Computed values

PET-OMat-S (machine-learned potential) run on In2Ga2AlAs5 (space group I-4m2), +1.6% biaxial strain in the (001) plane finished: volume per atom = 26 A^3/atom
r2SCAN run on MoWHfTa (space group P4mm), on the lattice of TaNbWMo finished: calculated bandgap = 0.0 eV
vdW-DF run on Cd2RuHf3 (space group P4/mmm) finished: electronic density of states near the Fermi level (within about 0.2 eV) = 0.798 states/eV per atom
PET-OMAD-S (machine-learned potential) run on InTi (space group Pmma) (remark: without LO-TO splitting) finished: highest optical phonon frequency at Γ = 231 cm^-1
r2SCAN run on CaF2 (space group Fm-3m), +3.38% shear strain between [110] and [001] (remark: without LO-TO splitting) finished: highest optical phonon frequency at Γ = 331 cm^-1; vs experiment: unstrained CaF2 (fluorite, Fm-3m): highest zone-centre phonon = 323 cm⁻¹ (single crystal, 300 K, Raman spectroscopy)
r2SCAN run on Sn3ScC3N (space group Pm), on the lattice of GaSn3C3N finished: min. optical phonon freq. at Γ (imag. as negative) = 92.94 cm^-1
r2SCAN run on RbLiTe (space group F-43m) finished: formation enthalpy = -1.0 eV per atom
HSE06 run on Ga3AsS2 (space group Immm) finished: calculated bandgap = 0.0 eV
r2SCAN run on MoSi2-type AlCr2 finished: volume per atom = 12 A^3/atom
DD-r2SCANH run on BaZrF6 (space group Cmme), +1.5% biaxial strain in the (001) plane finished: calculated minimum direct band gap = 11.90 eV
PET-OMat-S (machine-learned potential) run on Zr3AuGa5 (space group P-62m) finished: volume per atom = 18 A^3/atom
HSE06 run on Ta2LaGe2 (space group I4/mmm) finished: calculated bandgap = 0.0 eV